Calculated properties

crystal	symmetry	system	functional	remark	volume [Å³ per atom]	experimental value
Al4Se4TeS	Pmm2	-3% biaxial strain parallel to (100)	DFT-PBEsol	-	26.0	-
HgI	I4/mmm	-3% biaxial strain parallel to (001)	HSE06+D3	-	35.2	unstrained HgI (I4/mmm): volume = 34.92 Å³/atom (150 K, diffraction)
ordered Zr0.375Hf0.625Si	Pm	-	DFT-PBEsol	-	16.9	-
Nb4AlSn	I422	-	MACE-MPA-0 (machine-learned potential)	-	18.6	-
Ni3PdPt2	P3m1	-	DFT-PBEsol	-	13.0	-
Mn2VGe	P4/mmm	+2.4% biaxial strain parallel to (100)	MACE-MPA-0 (machine-learned potential)	-	12.6	-
Lu2NiS4	Fd-3m	-	DFT-r2SCAN	not the ground state	21.7	-
In3Ir4Fe	P4/mmm	-2.4% biaxial strain parallel to (001)	DFT-PBEsol	-	15.5	-
Zr3Si5C8	P3m1	-	DFT-r2SCAN	-	12.6	-
UNa2F8	I4/mmm	+3.6% biaxial strain parallel to (001)	PBEsol+SOC	-	15.7	-
Mo3TiN4	P2/m	-	DFT-PBEsol	-	9.7	-
Zn4CuIr3	Cmmm	-	DFT-r2SCAN	-	13.4	-
In2PdBr4Cl2	I4/mmm	ε_[001] = -1%, uniaxial	DFT-PBEsol	-	26.5	-
AlNiRu2	Fm-3m	-1% biaxial strain parallel to (001)	optPBE-vdW	-	13.1	-
AlNi6Mn5	Immm	-	DFT-PBEsol	-	11.7	-
h-BN	P6_3/mmc	-	DFT (LDA)	-	8.6	volume = 9.04 Å³/atom (diffraction)
GaPtMg	I4mm	-	DFT-r2SCAN	-	15.7	-
Na3SiH7	P4/mbm	-	PET-MAD-S 1.6 (machine-learned potential)	-	10.4	-
GaTi3N2	P6_3/mmc	under 10 GPa	DFT-PBEsol	-	11.0	-
Ti6O	P-31m	ε_[0001] = +1%, uniaxial	DFT-r2SCAN	-	15.3	unstrained Ti6O (P-31m): volume = 15.43 Å³/atom (diffraction)
AuCu3-type Pd3Np	-	-	DFT-PBEsol	-	16.9	volume = 17.17 Å³/atom (diffraction)
scheelite-type LuVO4	I41/a	-	DFT-PBEsol	-	11.2	LuVO4 (I41/amd): volume = 12.80 Å³/atom (298 K, diffraction)
Bi2Si3O9	P6_3/m	-0.75% biaxial strain parallel to (10-10)	SevenNet-l3i5 (machine-learned potential)	-	14.3	-
Ni7PdPtFe3	Fmmm	-	DFT-PBEsol	-	11.5	-
GaInSc2N4	Pm	-	DFT-r2SCAN	-	14.0	-
Hg2MgSTe2	Cm	under 2 GPa	PET-OMAD-S (machine-learned potential)	-	29.3	-
Y2MnCu4As3	P-4m2	-	DFT-PBEsol	-	16.2	-
In3Co3Pd2	P-62m	-	DFT-r2SCAN	-	16.7	-
BiSc2SbTe6	Cm	-	rVV10	-	32.7	-
wurtzite InAs	P63mc	+2% uniaxial strain along [0001]	rMS-RPBEl	-	29.5	unstrained InAs (F-43m): volume = 27.79 Å³/atom (diffraction)
Ag2CdGeTe3S	Cm	Cm order with 50% unlike pairs	DFT-HSE06	-	30.0	-
ZrY2C3	P-3m1	-	mBEEF	-	15.1	-